Calculated properties

HSE06@PBE gives a two-dimensional (2D) nanosheet of orthorhombic TlI (4 monolayers) an ionization potential of 5.46 eV. Experimentally, TlI (Cmcm) has an ionisation energy of 5.6 eV (photoelectric emission).
SevenNet-0 (machine-learned potential) predicts that Hf3ZrO8 [Immm] has a Voigt–Reuss–Hill shear modulus of 90.13 GPa, a Young's modulus E in the Hill approximation of 233.8 GPa, a Poisson's ratio (Voigt–Reuss–Hill average) of 0.297, a longitudinal sound velocity vl (polycrystalline) of 6.206 km s⁻¹, a vt (polycrystal) of 3.333 km s⁻¹ and a Debye temperature (elastic) of 472.8 K.
PBEsol gives the (11-20) surface of Ga3In2Sb5 [R3m] (6.7 Å film) a specific surface energy of 0.50 J/m2.
PBE+D3(BJ) predicts that an Al atom occupying a Pb lattice site (site 2 of 2) in Pb2SnI6 [P3m1] (sublattice concentration 1/8) has a lattice parameter a of 4.494 Å, a c lattice constant of 20.92 Å, an average distance from the dopant site to its 6 nearest neighbors of 2.972 Å and a ΔV_atom/V_atom of -1.705 %.
PBE0@PBE predicts that a two-dimensional (2D) nanosheet of HfSSe [P3m1] (4 monolayers) has a computed min. direct gap of 3.179 eV.
PBE predicts that HfTiN2 [Pmmn] has a density of states within about 0.2 eV of the Fermi energy of 0.361 states/eV per atom.
rev-vdW-DF2 predicts that a two-dimensional (2D) nanosheet of 3R-NbS2 (number of layers: 1) has a cleavage energy of 0.40 J/m2.
AM05 predicts that a SiSe2(110) slab [I-42d] (10.0 Å thin film) has a computed min. direct gap of 1.945 eV.
LDA gives Tl2GeCl3I3 [R3m] an E_form of -0.84 eV per atom.
r²SCAN predicts that Ta2NbVO10 [Pm] has an E_form of -2.81 eV per atom.
PET-OMat-S (machine-learned potential) predicts that neutral antisite Cd on the Mg sublattice in MgCdSe2 [R3m] (28-site supercell, all Δμ = 0 relative to the elemental phases) has a ΔEf of 1.25 eV.
PBE predicts that alpha-quartz GeO2 [P3221] has a static dielectric constant of 6.4. In experiments on GeO2 (P42/mnm), the static permittivity is 14.5 (single crystal, in the basal plane, infrared reflectance).
HSE06@PBE predicts that In2GeSiO7 [Cm] has a computed band gap Eg of 3.95 eV.
r²SCAN+D3(BJ) gives a two-dimensional (2D) nanosheet of In3Ga3Se5Te [Cm] (2 monolayers) a computed band gap Eg of 1.56 eV.
PET-OMat-S (machine-learned potential) predicts that the (100) surface of LaPtNiSi2 [I4mm] (6.3 Å film) has a specific surface energy of 1.22 J/m2.
PBE+D3(BJ) predicts that Sb substituting for S (next to 3 Mo) in MoVS4 [P-6m2] (1 in 16) has a density of states within about 0.4 eV of the Fermi energy of 0.484 states/eV per atom, a spin polarisation of the electronic states near the Fermi level of -13.47 %, a total spin moment ms of the cell of 2.064 μB and a maximum spin magnetic moment on a single atom of 0.492 μB.
PBE gives a L12 Pt3Ni(111) slab (6.7 Å thin film) (remark: not the ground state) a WF of 5.53 eV.
rSCAN gives a two-dimensional (2D) nanosheet of MgBr2 an ionization potential of 7.17 eV.
PBE predicts that a Cr2NCl(11-20) slab [P3m1] (9.4 Å thin film) has a WF of 4.57 eV.
PBEsol predicts that a Cd atom occupying a Ga lattice site (3-fold site) in Ga2CS [Cm] (biaxially strained by +3.6% in the ordered crystal's own (10-10) plane, 1 out of 16) (remark: doubtful: the moment doesn't fit the electron count, so bands are partly filled on this k-mesh) has a total spin moment ms of the cell of 0.766 μB and a maximum spin magnetic moment on a single atom of 0.072 μB.
r²SCAN gives Ti2CrN3 [Immm] an E_form of -1.55 eV per atom.
LAK predicts that a neutral Sc monovacancy in ScCu2AlO4 [P-3m1] (32-site supercell, all Δμ = 0 relative to the elemental phases) (remark: doubtful: it includes the strain energy of another functional's geometry) has a ΔEf of 10.73 eV.
PBEsol gives Sn3Si5C4 [Pm] a density of states within about 0.4 eV of the Fermi energy of 0.284 states/eV per atom.
RPBE gives the (11-20) surface of KBiS2 [R-3m] (12.3 Å film) (remark: doubtful: it includes the strain energy of another functional's geometry) a specific surface energy of 0.22 J/m2.
PBE gives In2AlPAs2 [Cm] (remark: without LO-TO splitting) a highest Γ-point phonon frequency of 394 cm-1.
RPBE predicts that a N atom occupying an O lattice site in MgZnO2 [R-3m] (in-plane biaxial strain of +2.4%, (0001) orientation (pseudocubic {111}), 1-in-14 substitution) (remark: doubtful: it includes the strain energy of another functional's geometry) has an energy of substitution of 5.12 eV.
rev-vdW-DF2 gives a Sb atom occupying a Sn lattice site (site 1 of 2) in CdZnSn2O6 [R3] (sublattice concentration 1/8) (remark: doubtful: it includes the strain energy of another functional's geometry) an energy of substitution of 1.42 eV.
AM05 gives a M'-type YTaO4(010) slab (5.4 Å thin film) (remark: doubtful: it includes the strain energy of another functional's geometry) a specific surface energy of 0.64 J/m2.
r²SCAN+D3(BJ) predicts that wurtzite GaN [P63mc] has a computed width of the largest electronic gap close to EF of 2.524 eV and a computed energy gap between occupied and unoccupied states of 2.524 eV. As measured, it has a band gap of 3.5 eV (bulk).
LAK predicts that Sn2STe2Se [P2/m] (remark: doubtful: it includes the strain energy of another functional's geometry) has an energy of mixing ΔE_mix (reference states: Sn2SSe3 and Sn2STe3, both in space group P2/m) of -14.13 meV per atom.
PET-OMAD-S+D3(BJ) (machine-learned potential) gives TaNbP2 [Cm] an E_form of -1.12 eV per atom.
r²SCAN+D3(BJ) predicts that the (001) surface of rock-salt SnAs [Fm-3m] (17.1 Å film) has a WF of 4.39 eV.